Simulation summary

GeSi8C9 in P3m1 by r²SCAN+rVV10 -> ΔE_g at 1% in-plane tensile strain 108 meV
wurtz-kesterite Ag2ZnSiS4 by DFT-r2SCAN -> elastic shear modulus 20 GPa, Young modulus 56 GPa
Y2ThNi2 in C2/m by DFT-r2SCAN -> bulk modulus B_0 68 GPa
AlSbO4 in I41md by DFT-r2SCAN -> ρ 5.76 g/cm³, decomposition energy ΔE_d (compound minus competing phases) -110 meV per atom, cohesive energy 5.23 eV/atom
Mg2Zn2CrN4S in C2 by DFT-r2SCAN -> ρ 4.09 g/cm³, decomposition energy ΔE_d (compound minus competing phases) 90 meV per atom, cohesive energy 3.84 eV/atom
CuBe3AlO5 in R-3m by DFT-r2SCAN -> ρ 4.10 g/cm³, decomposition energy ΔE_d (compound minus competing phases) 5 meV per atom, cohesive energy 6.01 eV/atom
TlSbSi2Se6 in P-1 by DFT-HSE06 -> theoretical band gap 2.5 eV
Zr5RuN3 in P4/mmm by DFT-r2SCAN -> E_form -1.4 eV/atom
BaSr(O2)2 in P21/m by r²SCAN+rVV10 -> mean atomic volume 15 Å3/atom
TiNb2Si6 in C222 by DFT-r2SCAN -> mean atomic volume 14 Å3/atom
K2Ru3CuP4 in P-4m2 by DFT-r2SCAN -> ρ 4.68 g/cm³, decomposition energy ΔE_d (compound minus competing phases) 51 meV per atom, cohesive energy 4.40 eV/atom, DOS(E_F) 0.40 per eV per atom
Sc2TaC2(0001) in P-3m1 by DFT-r2SCAN -> work function φ 4.3 eV
Na3SrBi4OSe7 in P1, (010) surface by DFT-r2SCAN -> ΔE_ads of undissociated H2O at the r²SCAN level -0.54 eV
cubic spinel Zn2GeO4 in Fd-3m by DFT-HSE06 -> theoretical band gap 3.5 eV; vs experiment: Zn2GeO4 (R-3): band gap 4.4 eV (powder, diffuse reflectance)
ZnGeP2 in Pna21 by DFT-r2SCAN -> ρ 4.16 g/cm³, decomposition energy ΔE_d (compound minus competing phases) 10 meV per atom, cohesive energy 3.31 eV/atom; vs experiment: ZnGeP2 (chalcopyrite, I-42d): density 4.17 g/cm³
HgWO4 in C2/c by r²SCAN+rVV10 -> ρ 9.31 g/cm³, decomposition energy ΔE_d (compound minus competing phases) -35 meV per atom, cohesive energy 5.16 eV/atom; vs experiment: density 9.212 g/cm³ (monoclinic)
pyrochlore Sc2Si2O7, compare: structure by RPBE -> GGA-RPBE atomic volume 9.54 Å3/atom, ΔE_f (RPBE) -2.845 eV/atom; vs experiment: Sc2Si2O7 (C2/m): volume 11.47 Å³/atom (diffraction)
epsilon-NiIn in P6/mmm, (10-10) surface by RPBE -> RPBE-calculated hydrogen adsorption energy ΔE_H* -0.24 eV
HfZr2Si in P42/n by DFT-r2SCAN -> elastic shear modulus 66 GPa, Young modulus 167 GPa
MgZnAs4(1 0 1) in P2221 by DFT-r2SCAN -> surface energy γ 0.6 J/m²
AgAlSiO4 in R3c by DFT-HSE06 -> mean atomic volume 18 Å3/atom
Sc5Ge4 in P41212 by DFT-r2SCAN -> E_form -0.9 eV/atom
Li4Sr4Sb3As in Pm by r²SCANh -> theoretical band gap 1.6 eV
LiAgMgZn3Al2O8 in P2 by DFT-HSE06 -> theoretical minimum direct band gap 3.02 eV, theoretical E_g (with SOC) 2.63 eV